As measured, ZrO2 (P42/nmc) has a band gap of 5.8 eV (tetragonal). We ran DFT-HSE06 on t-zirconium oxide and found that its calculated maximum gap around the Fermi energy is 5.726 eV and its calculated energy gap between occupied and unoccupied states is 5.726 eV. When orthorhombic CdHg3S2Te2 (Amm2) is calculated with PBEsol0, the calculated maximum gap around the Fermi energy is 0.761 eV and the calculated energy gap between occupied and unoccupied states is 0.761 eV. In experiments on undoped ScVO4 (I41/amd), the optical gap is 3.49 eV (77 K, lowest band of the luminescence excitation spectrum). When a Fe-on-vanadium substitution (Fe_V) in zircon scandium orthovanadate (25% Fe doping) is calculated with DFT (LDA) (remark: doubtful), the calculated maximum gap around the Fermi energy is 0.466 eV. When AsOF (Pna21) is calculated with HSE06+D3, the calculated maximum gap around the Fermi energy is 5.465 eV and the calculated energy gap between occupied and unoccupied states is 5.465 eV. We ran r2SCAN+D3(BJ) on a S-on-Se substitution (S_Se) (3-fold site) in orthorhombic AgSe3I (Pmna) (substituted fraction x = 1/24) and found that its calculated maximum gap around the Fermi energy is 1.827 eV and its calculated energy gap between occupied and unoccupied states is 1.827 eV. In the lab, YTaO4 (P2/c) shows an optical gap of 5.1 eV (at an unstated temperature, from absorption and luminescence, on a powder). When Sb substituting for Ta in M'-YTaO4 (P2/c) (1 in 4) is calculated with revPBE0, the calculated maximum gap around the Fermi energy is 6.479 eV and the calculated energy gap between occupied and unoccupied states is 6.479 eV. When Bi6WO12 (R-3) is calculated with DFT-HSE06, the calculated maximum gap around the Fermi energy is 3.562 eV and the calculated energy gap between occupied and unoccupied states is 3.562 eV. Experimentally, AgCNS (C2/c) has a band gap of 3.4 eV (powder, nanostructure, diffuse reflectance). When a Se-on-S substitution (Se_S) in orthorhombic AgCNS (Pnnm) (25% Se doping) is calculated with DFT-HSE06, the calculated maximum gap around the Fermi energy is 3.213 eV and the calculated energy gap between occupied and unoccupied states is 3.213 eV.